We ran DFT-r2SCAN on rhombohedral Al₄PAs₂Sb (space group R3m) and found that its cell length a is 4.063 Å, its c is 39.94 Å, its density is 3.580 g/cm3, its mean NN distance is 2.450 Å, its shortest As–X distance (X in the first shell) is 2.455 Å and its longest center-to-vertex distance in the As coordination polyhedron is 2.479 Å. When trigonal MgZn₃Se₃Te (space group P3m1) ((112̄0) in-plane biaxial strain of -0.5%) is calculated with DFT-HSE06, the cell length a is 4.144 Å, the c is 13.54 Å, the density is 4.803 g/cm3, the mean NN distance is 2.503 Å, the shortest Se–X distance (X in the first shell) is 2.463 Å and the longest center-to-vertex distance in the Se coordination polyhedron is 2.581 Å. We ran DFT-PBEsol on B2 ScCu and found that its cell length a is 3.213 Å, its density is 5.431 g/cm3, its mean NN distance is 2.783 Å and its average distance from Cu to its 8 nearest neighbors is 2.783 Å. Experiment gives it a = 3.257 Å (experimental lattice constant quoted from earlier work). When tetragonal BaIn₂Sb (space group P4mm) is calculated with DFT-r2SCAN, the cell length a is 4.594 Å, the c is 6.444 Å, the density is 5.967 g/cm3 and the mean NN distance is 3.227 Å. We ran DFT-r2SCAN on InAlPSb (space group P-4m2) and found that its cell length a is 4.251 Å, its c is 12.09 Å, its density is 4.477 g/cm3 and its mean NN distance is 2.550 Å. We ran DFT-r2SCAN on rhombohedral ordered Cd₀.₆Zn₀.₄S (space group R3m) and found that its cell length a is 4.001 Å, its c is 49.71 Å, its density is 4.542 g/cm3 and its mean NN distance is 2.428 Å. We ran DFT-r2SCAN on trigonal Ti₃Co₂Cu (space group P3̄m1) and found that its cell length a is 4.260 Å, its c is 5.238 Å, its density is 6.555 g/cm3 and its mean NN distance is 2.602 Å. We ran DFT-r2SCAN on trigonal Pb₆S₅Se (space group P3̄m1) and found that its cell length a is 4.248 Å, its c is 20.82 Å, its density is 7.568 g/cm3 and its mean NN distance is 2.997 Å. When tetragonal CdSiN₂ (space group I4̄2d) is calculated with DFT-r2SCAN, the cell length a is 4.812 Å, the c is 8.165 Å, the density is 5.920 g/cm3, the mean NN distance is 1.882 Å, the shortest N–X distance (X in the first shell) is 1.747 Å and the longest center-to-vertex distance in the N coordination polyhedron is 1.747 Å. When Pt2CuAl (space group P4/mmm) is calculated with DFT-r2SCAN, the cell length a is 3.966 Å, the c is 3.497 Å, the density is 14.51 g/cm3, the mean NN distance is 2.644 Å and the average distance from Pt to its 12 nearest neighbors is 2.697 Å. When Ca2InGaAs2 (space group P4mm) (at 3 GPa) is calculated with DFT-r2SCAN, the cell length a is 4.088 Å, the c is 8.762 Å, the density is 4.701 g/cm3, the mean NN distance is 2.588 Å and the As-site bond distance averaged over the first neighbor shell is 2.761 Å. When orthorhombic Ba₃SnS₄ (space group Pmm2) (under 6 GPa pressure) is calculated with DFT-HSE06, the cell length a is 4.632 Å, the unit cell dimension b is 11.10 Å, the c is 4.165 Å, the density is 5.109 g/cm3 and the mean NN distance is 2.841 Å.